DFT results

molybdenum triselenide [Imma] by r2SCAN meta-GGA (remark: without LO-TO splitting) → highest-frequency Γ mode without LO–TO splitting 275 cm-1
InGaAsBi [P-4m2] by DFT (PBEsol) (remark: without LO-TO splitting) → highest-frequency Γ mode without LO–TO splitting 221 cm-1
TiAl [P-6m2] by DFT (PBEsol) (remark: without LO-TO splitting) → highest-frequency Γ mode without LO–TO splitting 345 cm-1
sodium lutetium sulfide [R-3m], +1.5% biaxial strain in the (0001) plane by r2SCAN meta-GGA (remark: without LO-TO splitting) → highest-frequency Γ mode without LO–TO splitting 282 cm-1
NaLiCdO2 [P3m1], -1.5% biaxial strain in the (11-20) plane by r2SCAN meta-GGA (remark: without LO-TO splitting) → highest-frequency Γ mode without LO–TO splitting 509 cm-1
TaCuRhZn [I-4m2] by SevenNet-l3i5 (machine-learned potential) (remark: without LO-TO splitting) → highest-frequency Γ mode without LO–TO splitting 176 cm-1
AuAgIn [P4/nmm] by DFT (PBEsol) (remark: without LO-TO splitting) → highest-frequency Γ mode without LO–TO splitting 144 cm-1
AgTlI2 [I4/mcm], at 1 GPa by r2SCAN meta-GGA (remark: without LO-TO splitting) → highest-frequency Γ mode without LO–TO splitting 133 cm-1
KRhSe2 [R3m] by PET-OMat-S (machine-learned potential) (remark: without LO-TO splitting) → highest-frequency Γ mode without LO–TO splitting 223 cm-1
C15 NbCr2 [Fd-3m] by PET-OMat-S (machine-learned potential) (remark: without LO-TO splitting) → highest-frequency Γ mode without LO–TO splitting 391 cm-1
rhombohedral BaTiO3 [R3m], -0.8% uniaxial strain along [1-100] by DFT (PBEsol) (remark: without LO-TO splitting) → highest-frequency Γ mode without LO–TO splitting 514 cm-1; vs experimental value: unstrained BaTiO3 (R3m): highest zone-centre phonon 522 cm⁻¹ (single crystal, Raman scattering)
Pb2AlNbO6 [P4/mmm] by DFT (PBEsol) (remark: without LO-TO splitting) → highest-frequency Γ mode without LO–TO splitting 714 cm-1
A15 trivanadium silicide [Pm-3n], -3% uniaxial strain along [110], other dimensions held by HSE06 hybrid DFT (remark: without LO-TO splitting) → highest-frequency Γ mode without LO–TO splitting 392 cm-1
Hf3S3SeTe2 [P31m] by r2SCAN+D3(BJ) (remark: without LO-TO splitting) → highest-frequency Γ mode without LO–TO splitting 291 cm-1
Ca5NbO6 [C2/m] by SevenNet-l3i5 (machine-learned potential) (remark: without LO-TO splitting) → highest-frequency Γ mode without LO–TO splitting 431 cm-1
ZnAsS3 [C2/m] by r2SCAN+D3(BJ) (remark: without LO-TO splitting) → highest-frequency Γ mode without LO–TO splitting 427 cm-1
CaSnAs2 [I-42d] by HSE06 hybrid DFT (remark: without LO-TO splitting) → highest-frequency Γ mode without LO–TO splitting 243 cm-1
VNO2F6 [Cmmm], at 2 GPa by optPBE-vdW (remark: without LO-TO splitting) → highest-frequency Γ mode without LO–TO splitting 2422 cm-1
HfIn5 [Cmmm] by r2SCAN meta-GGA (remark: without LO-TO splitting) → highest-frequency Γ mode without LO–TO splitting 152 cm-1
Lu2Al2GaN5 [R-3m] by r2SCAN meta-GGA (remark: without LO-TO splitting) → highest-frequency Γ mode without LO–TO splitting 729 cm-1
calcium chloride [Fm-3m] by r2SCAN meta-GGA (remark: without LO-TO splitting) → highest-frequency Γ mode without LO–TO splitting 200 cm-1
ZrTiSi [I4/mmm], +2.4% biaxial strain in the (001) plane by DFT (PBEsol) (remark: without LO-TO splitting) → highest-frequency Γ mode without LO–TO splitting 340 cm-1
La3YO [Pm-3m], at 1.5 GPa by MACE-MPA-0 (machine-learned potential) (remark: without LO-TO splitting) → highest-frequency Γ mode without LO–TO splitting 273 cm-1
Sc2PSe [P4/mmm] by PET-OMAD-S (machine-learned potential) (remark: without LO-TO splitting) → highest-frequency Γ mode without LO–TO splitting 315 cm-1